Simulation summary

compound & symmetry & system & experiment & method & remark & result \\
\hline
Ga5AlN6 & P31m & (10-10) surface, 14.4 Å film & - & PW91 & - & ionization potential (IP) 5.86 eV \\
triclinic BiSbSeTe₂ & P1, No. 1 & tin at the bismuth position (next to 4 Se and 2 Te), 1 in 6 & - & PBE+D3(BJ) & - & substitution energy 0.09 eV \\
Ge2BiSbSe5 & Cm & - & - & mBJ & - & orientationally averaged effective hole mass (harmonic average) 0.262 m_e \\
Mg6AgIn & P4/mmm & Au substituting for Mg (next to 4 In and 8 Mg), 1 in 24 & - & PET-OMat-S (machine-learned potential) & - & substitution energy -0.78 eV \\
monoclinic ordered Sn₀.₂₅Si₀.₇₅ & C2/m, No. 12 & (100) slab, 9.9 Å film, hydrogen-capped & - & LAK & - & computed electronic band gap 1.53 eV \\
HfZrS4 & P2/m & sheet, 3 layers & - & PBE+D3(BJ) & - & computed electronic band gap 0.99 eV \\
rhombohedral FePd & R3̄m, No. 166 & neutral vacancy on the iron sublattice, 32-atom cell, Fe-rich & - & SevenNet-l3i5 (machine-learned potential) & - & formation energy 0.90 eV \\
RbKLa2Te4 & C2/m & - & - & PBE & doubtful & conduction-band effective mass 0.63 m_e \\
stolzite (PbWO₄) & - & - & volume = 14.91 Å³/atom (diffraction) & PBE & - & mean atomic volume 15.7 Å³ per atom \\
monoclinic Sr₄CuCoN₄ & C2/m, No. 12 & (100) slab, 18.6 Å film & - & r²SCAN & - & mean nearest-neighbour distance 2.092 Å; distance between the top and bottom atomic planes of the slab 16.35 Å; closest atom–atom distance 1.666 Å \\
monoclinic Co₂Ni₂SiGe & Pm, No. 6 & neutral cobalt-on-germanium antisite (next to 6 Co and 4 Ni), 24-atom cell, from the pure elements & - & PBE & - & formation energy 1.30 eV \\
tetragonal Zn₂HgSeTe₂ & I4̄m2, No. 119 & lithium at the mercury position, 1 in 5 & - & PBEsol & - & lattice constant a 4.209 Å; lattice constant c 18.57 Å; ⟨dNN⟩ (dopant site, 4-fold coordination) 2.646 Å; ΔV/V (per-atom volumes) -1.702 % \\